Computed values

[HSE03+SOC] monoclinic TaNbMoP3 in Cm, No. 8: D(E) averaged from about 0.2 eV below to about 0.2 eV above E_F = 0.336 states/eV per atom
[LDA] orthorhombic AgC2N3 in Pnma, No. 62, Te on the Ag site (Te_Ag), 1/8 substitution: highest spin moment of any atom = 0.415 Bohr magnetons
[r²SCAN] rhombohedral NaBa3SbO6 in R-3c, No. 167, neutral vacant Sb site (Va_Sb), 44-atom supercell, referenced to the pure elements: E_f = 11.93 eV
[PET-OMat-S (machine-learned potential)] monoclinic V3GaO8 in Cm, No. 8: compression modulus = 149 GPa
[MACE-MPA-0 (machine-learned potential)] rhombohedral LaFeO3: volume = 12.5 Å³ per atom [expt.: LaFeO3 (Pnma): volume = 12.10 Å³/atom (50 K, diffraction)]
[GGA-PBEsol] (10-10)-oriented anti-NiAs-type RhB surface, 11.6 Å thick: D(E) averaged from about 0.2 eV below to about 0.2 eV above E_F = 0.203 states/eV per atom
[HISS] (001)-oriented tetragonal Co8Ga surface in I4/mmm, No. 139, 5.2 Å thick (remark: doubtful: it includes the strain energy of another functional's geometry): E_surf = 1.27 J/m2
[M08-SO] tetragonal SrTe2 in I4/mcm, No. 140, neutral vacant Te site (Va_Te), 48 atoms/cell: theoretical maximum bandgap in the neighbourhood of the Fermi energy = 3.190 eV, theoretical energy separation between the highest filled and lowest empty states = 3.190 eV
[vdW-DF] hexagonal Co2Al5 in P6_3/mmc, No. 194, Rh on the Co site (Rh_Co) (6-fold site), 1/8 substitution (remark: doubtful: the average over energy may be far from the value at the Fermi level itself, and can even change the other way): D(E) averaged from about 0.4 eV below to about 0.4 eV above E_F = 0.266 states/eV per atom
[HSE06+D3(BJ)] monoclinic ordered HfS0.5Se1.5 in P2/m, No. 10, As on the S site (As_S), 1/4 substitution: substitution energy = 3.00 eV
[GGA-PBEsol] monoclinic Pb5SSe2Te2 in C2/m, No. 12 (remark: doubtful: it relaxed to a cell whose proportions differ from the given one's by over 8%): theoretical E_g^dir = 0.367 eV
[r²SCAN] Y2PdAu3Ga4 in P-4m2: unit-cell edge length a = 4.261 Å, lattice parameter c = 10.60 Å
[optB88-vdW] β-Li3TaO4, Ge on the Ta site (Ge_Ta), 1/4 substitution: theoretical maximum bandgap in the neighbourhood of the Fermi energy = 3.763 eV, theoretical energy separation between the highest filled and lowest empty states = 0.340 eV [expt.: undoped Li3TaO4 (C2/c): smallest direct gap = 4.85 eV (diffuse reflectance)]
[r²SCAN+rVV10] orthorhombic VSnS4 in Pmn2_1, No. 31, 2D sheet, 2 layers thick (remark: doubtful: the cells may differ in a second way, such as a distortion that only some of them made, so their differences needn't come from the stated change): electron affinity (EA) = 6.38 eV
[r²SCAN] tetragonal Rh5Ni2 in I4/mmm, No. 139, neutral vacant Rh site (Va_Rh) (site 2 of 3), 35 atoms/cell: D(E) averaged from about 0.4 eV below to about 0.4 eV above E_F = 1.312 states/eV per atom, DOS spin polarization near E_F = -16.35 %, total spin moment m_s of the cell = 12.99 Bohr magnetons, highest spin moment of any atom = 0.928 Bohr magnetons
[LDA] CoRh15Al16 in Fm-3m: D(E) averaged from about 0.4 eV below to about 0.4 eV above E_F = 0.355 states/eV per atom
[r²SCAN] triclinic Cd3HgZn2Te6 in P1, No. 1: unit-cell edge length a = 4.521 Å, unit-cell parameter b = 9.064 Å, lattice parameter c = 10.15 Å
[GGA-PBEsol] monoclinic ordered Ta0.4Nb0.6Ru in P2/m, No. 10, neutral vacant Ta site (Va_Ta), 30 atoms/cell: D(E) averaged from about 0.4 eV below to about 0.4 eV above E_F = 0.739 states/eV per atom
[HSE] monoclinic MgPt5Pd2 in C2/m, No. 12, Ni on the Pd site (Ni_Pd), 1/8 substitution: D(E) averaged from about 0.4 eV below to about 0.4 eV above E_F = 0.697 states/eV per atom
[LDA] trigonal Fe2CoNi3 in P-3m1, No. 164 (remark: doubtful: it includes the strain energy of another functional's geometry): ΔH_f = 0.03 eV/atom
[LDA] (010)-oriented orthorhombic Ag2TeS2Se surface in Cmc2_1, No. 36, 8.4 Å thick (remark: doubtful: it includes the strain energy of another functional's geometry): E_surf = 0.13 J/m2
[HSE] rhombohedral PdNi3Ga3Al in R3, No. 146, neutral Pd-on-Al antisite defect (Pd_Al), 32-atom supercell, referenced to the pure elements (remark: doubtful: it includes the strain energy of another functional's geometry): E_f = 1.77 eV
[r²SCAN] (110)-oriented half-Heusler ScNiSb surface, 10.7 Å thick: E_surf = 1.51 J/m2
[HSE] orthorhombic In3Al4N7 in Imm2, No. 44, C on the N site (C_N) (next to 3 Al and 1 In), 1/14 substitution (remark: doubtful: the run may have ended in a false, metastable or unconverged electronic or spin state): theoretical maximum bandgap in the neighbourhood of the Fermi energy = 1.027 eV, theoretical energy separation between the highest filled and lowest empty states = 0.000 eV, highest spin moment of any atom = 0.292 Bohr magnetons
[GGA-PBEsol] A15 V3Pd, Zn on the vanadium site (Zn_V), 1/24 substitution: substitution energy = 0.03 eV
[LDA] CaCO3-IIIb in P-1, No. 2 (remark: doubtful: it includes the strain energy of another functional's geometry): ΔH_f = -2.51 eV/atom [expt.: CaCO3 (phase not stated): formation enthalpy = -1207.1 kJ/mol (298 K, polymorph not named, listed separately from calcite)]
[HSE] In3AlAs2Sb2 in Pm, Cd substituting for In (site 3 of 3), 1 in 12: theoretical maximum bandgap in the neighbourhood of the Fermi energy = 0.248 eV, theoretical energy separation between the highest filled and lowest empty states = 0.000 eV
[OFR2] tetragonal Pt12GaSn3 in P4/mmm, No. 123: D(E) averaged from about 0.4 eV below to about 0.4 eV above E_F = 0.396 states/eV per atom
[HSE] (100)-oriented tetragonal CaCo2Si2N surface in I4/mmm, No. 139, 5.5 Å thick (remark: doubtful: it includes the strain energy of another functional's geometry): E_surf = 1.94 J/m2
[r²SCAN] (11-20)-oriented rhombohedral ordered In0.5Al0.5Se surface in R3m, No. 160, 3.7 Å thick: electron affinity (EA) = 4.62 eV
[LDA] hexagonal SnSSe in P6_3mc, No. 186, Ga on the Sn site (Ga_Sn), 1/8 substitution (remark: doubtful: the moment doesn't fit the electron count, so bands are partly filled on this k-mesh): total spin moment m_s of the cell = 0.774 Bohr magnetons, highest spin moment of any atom = 0.093 Bohr magnetons
[r²SCAN] tetragonal Ba2Pd4ZnAs3 in P-4m2, No. 115, Cu on the Pd site (Cu_Pd) (site 2 of 3), 1/16 substitution: unit-cell edge length a = 4.519 Å, lattice parameter c = 10.21 Å, mean dopant-site bond length (CN = 4) = 2.540 Å, lattice volume change on a per-atom basis = -0.382 %